Simulation summary

DFT-HSE06 run on rock-salt InP (Fm-3m), -2.25% uniaxial strain along [111], other dimensions held finished: lowest ω_opt(Γ) (< 0 if imaginary) = 164.8 cm-1
DFT-PBEsol run on tetragonal NbPd₄ (#87), -0.5% (001) biaxial strain finished: lowest ω_opt(Γ) (< 0 if imaginary) = 139.0 cm-1
rev-vdW-DF2 run on BiSeI (C2/m) finished: electron effective mass m* = 0.19 m0
DFT-PBEsol run on β-BaHfP₂O₈, -0.75% (0001) biaxial strain finished: lowest ω_opt(Γ) (< 0 if imaginary) = -81.32 cm-1, orientationally averaged electronic relative permittivity εr,∞ = 3.082, long-wavelength index of refraction (isotropic average) = 1.756, optical anisotropy Δn (ne − no) = 0.005
BEEF-vdW run on V4Pt (C2/m) (remark: without LO-TO splitting) finished: highest phonon wavenumber at q = 0 (without LO–TO splitting) = 279 cm-1
DFT-HSE06 run on Ta5C2Ge2Sn (R3m) finished: density of states N(E) averaged over approximately EF ± 0.2 eV = 0.495 states/eV per atom
DFT-PBEsol run on orthorhombic MoRhCu (#44) finished: E_f = -0.06 eV/atom
DFT (LDA) run on tetragonal Rh₂FeSb (#139) (remark: doubtful: it includes the strain energy of another functional's geometry) finished: E_f = -0.15 eV/atom
DFT-HSE06 run on hexagonal KAgSe (#194) finished: unit cell dimension a = 4.548 Å, c-axis lattice parameter = 9.379 Å, mass per unit volume = 4.467 g/cm³, ⟨dNN⟩ = 2.924 Å; vs experiment: KAgSe (PbFCl type, P4/nmm): density = 4.84 g/cm³ (X-ray density, X-ray diffraction)
PBE0-1/3 run on rhombohedral MgPb₃SnS₅ (#160) finished: average volume per atom = 24.2 Å3/atom
DFT-r2SCAN run on orthorhombic Y₂AlSi₂ (#71), -0.5% (001) biaxial strain finished: unit cell dimension a = 4.057 Å, b = 5.682 Å, c-axis lattice parameter = 8.775 Å, mass per unit volume = 4.285 g/cm³, ⟨dNN⟩ = 2.677 Å, shortest center-to-vertex distance in the Si coordination polyhedron = 2.394 Å; vs experiment: Y2AlSi2 (Immm): a = 4.05, b = 5.748, c = 8.663 Å (diffraction, on the paper's own axes)
r2SCAN+D3(BJ) run on monoclinic Cu₂HgGeS₃Te (#8) (remark: doubtful: the gap is so narrow that the bands may be inverted) finished: directionally averaged hole effective mass (harmonic mean) = 0.796 m0
DFT-r2SCAN run on orthorhombic TaNb₂Au₆Al₃ (#65) finished: density of states N(E) averaged over approximately EF ± 0.4 eV = 0.465 states/eV per atom
DFT-r2SCAN run on tetragonal RuCu₃ (#139) finished: room-temperature resistivity = 26.0 uOhm cm
DFT-r2SCAN run on orthorhombic titanium disulfide (#61) (remark: without LO-TO splitting) finished: highest phonon wavenumber at q = 0 (without LO–TO splitting) = 417 cm-1
DFT-r2SCAN run on tetragonal MgHgZn₂Se₄ (#121) finished: orientationally averaged electronic relative permittivity εr,∞ = 6.522, long-wavelength index of refraction (isotropic average) = 2.554